Task: estimate the PET-OMAD-S (machine-learned potential) result for YPtAs (space group F4̄3m, #216).
Answer: shear modulus (Hill average) 36.91 GPa, Young's modulus (Hill average) 99.85 GPa, elastic constant C11 157.0 GPa, elastic constant C12 90.76 GPa, elastic constant C44 39.68 GPa and Poisson's ratio (Hill average) 0.352

Task: estimate the PBEsol result for calcite-type cadmium carbonate.
Answer: shear modulus (Hill average) 35.05 GPa, Young's modulus (Hill average) 94.46 GPa, elastic constant C11 189.6 GPa, elastic constant C12 99.27 GPa and elastic constant C13 78.94 GPa

Task: estimate the PBE result for rock-salt SrO (space group Fm-3m).
Answer: shear modulus (Hill average) 55.69 GPa, Young's modulus (Hill average) 137.0 GPa, elastic constant C11 161.9 GPa, elastic constant C12 46.11 GPa, elastic constant C44 54.27 GPa and Poisson's ratio (Hill average) 0.230
Experiment gives it a shear modulus of 58.1 GPa (298 K), a Young's modulus of 143 GPa (cubic, 293 K, polycrystal average from single-crystal data), a C11 of 170 GPa (298 K), a C12 of 43.5 GPa (rock salt, single crystal), a C44 of 56 GPa (NaCl type, single crystal, 298 K) and a Poisson's ratio of 0.21.

Q: What does PET-OMAD-S (machine-learned potential) give for Ta₃HfC₄ (space group P4/mmm, #123)?
A: The shear modulus (Hill average) is 161.8 GPa, the Young's modulus (Hill average) is 408.7 GPa, the elastic constant C11 is 494.2 GPa, the elastic constant C12 is 255.5 GPa, the elastic constant C13 is 110.3 GPa and the elastic constant C33 is 650.6 GPa.

Task: estimate the PBEsol result for rhombohedral ScCuO₂.
Answer: shear modulus (Hill average) 47.07 GPa, Young's modulus (Hill average) 127.8 GPa, elastic constant C11 218.9 GPa, elastic constant C12 72.37 GPa and elastic constant C13 110.4 GPa

Task: estimate the LDA result for rock-salt cesium fluoride.
Answer: shear modulus (Hill average) 12.32 GPa, Young's modulus (Hill average) 33.01 GPa, elastic constant C11 69.20 GPa, elastic constant C12 16.92 GPa and elastic constant C44 7.05 GPa
As measured, it has a shear modulus of 9.61 GPa (NaCl structure, polycrystal, 298 K, Voigt-Reuss-Hill average of single-crystal constants, from single-crystal elastic constants), a Young's modulus of 25.41 GPa (NaCl structure, polycrystal, 298 K, Voigt-Reuss-Hill average of single-crystal constants, from single-crystal elastic constants), a C11 of 44.06 GPa (NaCl structure), a C12 of 13.8 GPa (NaCl structure, single crystal, 298 K, adiabatic, ultrasonic) and a C44 of 7.03 GPa (NaCl structure).

Task: estimate the PBEsol result for Rb₄I₃F (space group Pm3̄m, #221).
Answer: shear modulus (Hill average) 5.98 GPa, Young's modulus (Hill average) 15.37 GPa, highest zone-centre vibration of the computed cell 98.54 cm⁻¹, Poisson's ratio (Hill average) 0.285, longitudinal speed of sound in a polycrystal 2.399 km/s and transverse speed of sound in a polycrystal 1.316 km/s

Q: What does PET-OMAD-S (machine-learned potential) give for YAu₂ (space group I4/mmm, #139)?
A: The shear modulus (Hill average) is 43.89 GPa, the Young's modulus (Hill average) is 115.9 GPa, the elastic constant C11 is 134.0 GPa, the elastic constant C12 is 92.24 GPa, the elastic constant C13 is 78.00 GPa and the elastic constant C33 is 213.8 GPa.

Q: What does PET-OMAD-S (machine-learned potential) give for Ge₃C (space group P4̄m2, #115)?
A: The shear modulus (Hill average) is 57.44 GPa, the Young's modulus (Hill average) is 145.3 GPa, the elastic constant C11 is 168.7 GPa, the elastic constant C12 is 61.84 GPa, the elastic constant C13 is 74.49 GPa and the elastic constant C33 is 170.8 GPa.

Task: estimate the PET-OMAD-S (machine-learned potential) result for HfPd₂In (space group Fm3̄m, #225).
Answer: shear modulus (Hill average) 40.21 GPa, Young's modulus (Hill average) 110.8 GPa, elastic constant C11 172.5 GPa, elastic constant C12 139.6 GPa, elastic constant C44 71.95 GPa and Poisson's ratio (Hill average) 0.377

Task: estimate the PET-MAD-S 1.6 (machine-learned potential) result for SrMgSi (space group P-6m2).
Answer: shear modulus (Hill average) 25.75 GPa, Young's modulus (Hill average) 62.77 GPa, elastic constant C11 93.07 GPa, elastic constant C12 31.39 GPa, elastic constant C13 15.17 GPa and elastic constant C33 48.44 GPa

Task: estimate the PET-OMAD-S (machine-learned potential) result for MgZnSe2 (space group R3m).
Answer: shear modulus (Hill average) 19.08 GPa, Young's modulus (Hill average) 51.06 GPa, elastic constant C11 82.68 GPa, elastic constant C12 38.79 GPa, elastic constant C13 34.44 GPa and elastic constant C33 93.31 GPa

Task: estimate the PET-OMAD-S (machine-learned potential) result for InB₃P₄ (space group I4̄2m, #121).
Answer: shear modulus (Hill average) 83.87 GPa, Young's modulus (Hill average) 206.8 GPa, elastic constant C11 217.7 GPa, elastic constant C12 81.62 GPa, elastic constant C13 87.90 GPa and elastic constant C33 210.6 GPa

Q: What does PET-OMAD-S (machine-learned potential) give for ordered Na₁.₅Li₁.₅Sb (space group P6̄m2, #187)?
A: The shear modulus (Hill average) is 12.13 GPa, the Young's modulus (Hill average) is 30.65 GPa, the highest zone-centre vibration of the computed cell is 310.4 cm⁻¹, the Poisson's ratio (Hill average) is 0.263, the longitudinal speed of sound in a polycrystal is 3.648 km/s and the transverse speed of sound in a polycrystal is 2.068 km/s.

Task: estimate the PET-OMAD-S (machine-learned potential) result for CdZnS2 (space group P-4m2).
Answer: shear modulus (Hill average) 24.41 GPa, Young's modulus (Hill average) 65.32 GPa, elastic constant C11 105.9 GPa, elastic constant C12 35.91 GPa, elastic constant C13 58.13 GPa and elastic constant C33 89.83 GPa

Q: What does PET-OMat-S (machine-learned potential) give for NbWRhAl (space group P4mm, #99)?
A: The shear modulus (Hill average) is 16.17 GPa, the Young's modulus (Hill average) is 47.17 GPa, the elastic constant C11 is 202.9 GPa, the elastic constant C12 is 194.9 GPa, the elastic constant C13 is 157.0 GPa and the elastic constant C33 is 289.9 GPa.

Task: estimate the PET-OMAD-S (machine-learned potential) result for TiNiSb (space group F4̄3m, #216).
Answer: shear modulus (Hill average) 44.97 GPa, Young's modulus (Hill average) 120.6 GPa, elastic constant C11 189.5 GPa, elastic constant C12 95.20 GPa, elastic constant C44 43.58 GPa and Poisson's ratio (Hill average) 0.341

Q: What does PET-OMAD-S (machine-learned potential) give for hafnium disulfide (HfS₂) (space group P2₁/c, #14)?
A: The shear modulus (Hill average) is 43.10 GPa, the Young's modulus (Hill average) is 106.8 GPa, the Poisson's ratio (Hill average) is 0.238, the longitudinal speed of sound in a polycrystal is 4.256 km/s, the transverse speed of sound in a polycrystal is 2.494 km/s and the elastic Debye temperature is 306.5 K.

Task: estimate the PET-OMAD-S (machine-learned potential) result for ordered Sc₀.₅In₀.₅N (space group P3m1, #156).
Answer: shear modulus (Hill average) 46.84 GPa, Young's modulus (Hill average) 126.4 GPa, elastic constant C11 219.0 GPa, elastic constant C12 120.8 GPa, elastic constant C13 101.5 GPa and elastic constant C33 180.6 GPa

Task: estimate the PBEsol result for cubic boron arsenide (space group F4̄3m, #216).
Answer: shear modulus (Hill average) 129.0 GPa, Young's modulus (Hill average) 296.3 GPa, elastic constant C11 277.8 GPa, elastic constant C12 71.67 GPa and elastic constant C44 150.0 GPa
When BAs (F-43m) is measured, the shear modulus is 128 GPa (zinc blende, single crystal, from measured elastic constants), the Young's modulus is 388 GPa (cubic, single crystal), the C11 is 285 GPa (cubic, single crystal, 298 K), the C12 is 79.5 GPa (zinc blende, single crystal, from C11 and literature bulk modulus) and the C44 is 173 GPa (single crystal, 295 K, picosecond interferometry).

Task: estimate the PET-OMAD-S (machine-learned potential) result for PbFI (space group P4/nmm).
Answer: shear modulus (Hill average) 8.02 GPa, Young's modulus (Hill average) 20.11 GPa, elastic constant C11 49.15 GPa, elastic constant C12 13.87 GPa, elastic constant C13 5.36 GPa and elastic constant C33 10.66 GPa

Q: What does PET-OMAD-S (machine-learned potential) give for copper (Cu) (space group Fm3̄m, #225)?
A: The shear modulus (Hill average) is 51.65 GPa, the Young's modulus (Hill average) is 139.2 GPa, the elastic constant C11 is 185.3 GPa, the elastic constant C12 is 135.5 GPa, the elastic constant C44 is 83.77 GPa and the Poisson's ratio (Hill average) is 0.347.
Experimentally, Cu (Fm-3m) has a shear modulus of 44 GPa (fcc), a Young's modulus of 129.8 GPa (isotropic), a C11 of 166.1 GPa (single crystal), a C12 of 121 GPa (fcc, single crystal, 298 K), a C44 of 75.7 GPa (fcc) and a Poisson's ratio of 0.343 (A1 (fcc)).

Q: What does PET-OMAD-S (machine-learned potential) give for anatase TiO2 (space group I41/amd)?
A: The shear modulus (Hill average) is 53.91 GPa, the Young's modulus (Hill average) is 147.8 GPa, the Poisson's ratio (Hill average) is 0.371, the longitudinal speed of sound in a polycrystal is 8.185 km/s, the transverse speed of sound in a polycrystal is 3.711 km/s and the elastic Debye temperature is 555.3 K.
Measurements on TiO2 (P42/mnm) find a Young's modulus of 273 GPa (density 4200 kg/m3, read from graph). Measurements on TiO2 (phase not stated) find a shear modulus of 112 GPa (298 K, isotropic average from single-crystal elastic constants) and a Poisson's ratio of 0.28 (polycrystal, 298 K). Measurements on TiO2 (rutile, P42/mnm) find a longitudinal speed of sound of 9.26 km/s (polycrystal, Hill average from single-crystal data), a transverse speed of sound of 5.14 km/s (polycrystal, Hill average from single-crystal data) and a Debye temperature of 758 K.

Q: What does PET-OMAD-S (machine-learned potential) give for SrRh₂P₂ (space group I4/mmm, #139)?
A: The shear modulus (Hill average) is 36.64 GPa, the Young's modulus (Hill average) is 95.66 GPa, the elastic constant C11 is 181.5 GPa, the elastic constant C12 is 83.26 GPa, the elastic constant C13 is 49.50 GPa and the elastic constant C33 is 83.94 GPa.